With rVV10, we obtain for C$_6$H$_{10}$O$_3$ (P3$_2$) (pressure: 6 GPa) (remark: without LO-TO splitting) a highest optical phonon frequency at Γ of 3250 cm^-1.
With HSE06 hybrid DFT, we obtain for Ga3Ge2 (R-3m) (remark: doubtful: it relaxed to a cell whose proportions differ from the given one's by over 8%) a cell volume per atom of 19.6 Å³/atom.
With HSE06 hybrid DFT, we obtain for AlCdPd$_2$Sr (I$\bar{4}$m2) (same cell size and shape as SrPd$_2$GaAl) a bulk modulus of 95 GPa.
With EAM (force field), we obtain for Cu$_2$NiFe (P4mm) a softest optical mode frequency at q = 0 (negative if unstable) of 125.8 cm^-1.
Calculations on Sr3SiO (Pnma) with DFT (PBEsol) yield a cell volume per atom of 25.1 Å³/atom. In the lab, Sr3SiO (Pnma) shows a volume of 25.54 Å³/atom (diffraction).
With AM05, we obtain for Al$_9$Cu$_2$ (P2$_1$/c) ([010], [100] shear strain component = +6.75%) an average DOS within approximately ±0.4 eV of the Fermi level of 0.345 states/eV per atom.
Calculations on Ru2FeAl (Fm-3m) (+1.6% biaxial strain in the (110) plane) with r2SCAN meta-GGA (remark: not the ground state) yield a ⟨σ$_∥$⟩ (tension positive) of 6.958 GPa.
Calculations on cubic hafnium(IV) nitride (+2.4% uniaxial strain parallel to [111]) with DFT (PBEsol) yield an electron effective mass m* of 0.38 m0.
With rev-vdW-DF2, we obtain for InScCl6 (C2) a Voigt–Reuss–Hill shear modulus of 8.48 GPa, a polycrystalline Young's modulus (Hill) of 21.62 GPa and a VRH Poisson's ratio of 0.274.
With HSE06 hybrid DFT, we obtain for CuSrS$_2$ (P4/mmm) (remark: doubtful: it includes the strain energy of another functional's geometry) a formation energy from the elements of -1.12 eV/atom.
With HSE06 hybrid DFT, we obtain for Ta$_2$HfN (P4/nmm) (remark: without LO-TO splitting) a highest optical phonon frequency at Γ of 579 cm^-1.
Calculations on CdTe (cadmium telluride) with DFT (PBEsol) yield a calculated E$_g$^dir of 0.642 eV. When CdTe (F-43m) is measured, the band gap is 1.45 eV (298 K).
Calculations on Ni$_5$Pt$_2$Co (I4/mmm) with DFT (PBEsol) yield a lattice parameter along the a axis of 3.696 Å, a c-axis lattice parameter of 13.71 Å, a density of 13.17 g cm⁻³, a mean NN distance of 2.473 Å, a d$_{min}$(Pt–first shell) of 2.602 Å and a longest Pt bond length in the first coordination shell of 2.625 Å.
With r2SCAN meta-GGA, we obtain for Ga$_3$Pt$_5$ (Pbam) (-1% uniaxial strain parallel to [001]) a longest Ga bond length in the first coordination shell of 3.099 Å and an average strain perpendicular to the loading direction of 0.454 %.
Calculations on Ga$_2$InBP$_4$ (Pm) with HSE06 hybrid DFT yield a cell volume per atom of 19.2 Å³/atom.
Calculations on Fe$_5$Si (P$\bar{3}$m1) ((0001) in-plane biaxial strain of +1%) with r2SCAN+rVV10 yield a net spin moment of 2.09 Bohr magnetons per atom.
With SevenNet-0 (machine-learned potential), we obtain for GaZn$_2$AgO$_4$ (I$\bar{4}$2m) a Voigt–Reuss–Hill shear modulus of 28.28 GPa, a polycrystalline Young's modulus (Hill) of 78.55 GPa, an elastic stiffness coefficient c$_{11}$ of 149.8 GPa, an elastic stiffness coefficient c$_{12}$ of 114.8 GPa, an elastic stiffness coefficient c$_{13}$ of 105.4 GPa and an elastic stiffness coefficient c$_{33}$ of 123.5 GPa.
Calculations on Mg2Hf2SnO8 (C2/m) with DFT (PBEsol) yield an electron effective mass m* of 0.43 m0.
Calculations on CN$_2$OTe$_2$ (P2$_1$2$_1$2$_1$) with rev-vdW-DF2 yield a density of 4.395 g cm⁻³, a mean NN distance of 1.676 Å, a lattice parameter along the a axis of 4.335 Å, a unit cell dimension b of 9.995 Å and an average distance from the Te site to its 2 nearest neighbors of 1.974 Å.
Calculations on Al$_4$Ir$_3$Co$_2$ (Pmmm) (spin spiral with a rotation angle of 120°) with DFT (PBEsol) yield a mean NN distance of 2.485 Å.
Calculations on ZnHg$_2$SeTe$_2$ (P3m1) (pressure: 2 GPa) with Stillinger-Weber (force field) yield a cell volume per atom of 28.4 Å³/atom.
With rVV10, we obtain for C$_{20}$H$_{16}$Br$_4$FeS$_8$Se$_8$ (P$\bar{1}$) (+1% axial strain along [010] at fixed cross-section) a mean NN distance of 1.474 Å, a d$_{min}$(H–first shell) of 1.091 Å and a longest H bond length in the first coordination shell of 1.100 Å.
Calculations on In$_4$ZnSb$_4$S (R3m) with DFT (PBEsol) yield a cell volume per atom of 31.8 Å³/atom.
With DFT (PBEsol), we obtain for Hg$_2$GeSiAs$_4$ (Aem2) a density of 6.705 g cm⁻³, a mean NN distance of 2.447 Å, a lattice parameter along the a axis of 8.297 Å, a unit cell dimension b of 8.298 Å and a c-axis lattice parameter of 11.53 Å.
With r2SCAN meta-GGA, we obtain for ZnTe (zinc telluride) (P6$_4$22) (pressure: 4 GPa) an electron effective mass m* of 0.24 m0. Experimentally, ZnTe (F-43m) at ambient pressure has an electron mass of 0.13 m_e.
Calculations on Bi$_4$Se$_3$Te$_3$ (R3m) (+0.8% uniaxial strain parallel to [11$\bar{2}$0]) with HSE06+D3 yield a calculated E$_g$^dir of 0.629 eV, a strain-induced change in total energy of 0.378 meV atom⁻¹ and a uniaxial tensile stress (negative in compression) of 0.493 GPa.
Calculations on C$_3$H$_{12}$AlN (R3m) with rVV10 yield a density of 0.946 g cm⁻³, a mean NN distance of 1.241 Å, a c-axis lattice parameter of 6.540 Å and an average distance from the Al site to its 3 nearest neighbors of 1.607 Å.
With DFT (PBEsol), we obtain for SnCa$_4$SiO$_8$ (Cmmm) (remark: doubtful: two programs disagree under PBEsol) a calculated band gap of 3.58 eV.
Calculations on SnPbLi$_2$S$_2$Se$_2$ (P2) with HSE06 hybrid DFT yield a calculated band gap of 2.63 eV.
With GFN1-xTB (tight binding), we obtain for GaInP$_2$ (P3m1) ((0001) in-plane biaxial strain of -0.75%) a cell volume per atom of 23.9 Å³/atom.
With HSE06 hybrid DFT, we obtain for Pt$_6$MnLi$_5$ (Immm) (antiferromagnetic order between adjacent (110) planes) a net spin moment of 0.00 Bohr magnetons per atom.
Calculations on W$_2$GaNaO$_8$ (P$\bar{3}$m1) with DFT (PBEsol) (remark: without LO-TO splitting) yield a highest optical phonon frequency at Γ of 1014 cm^-1.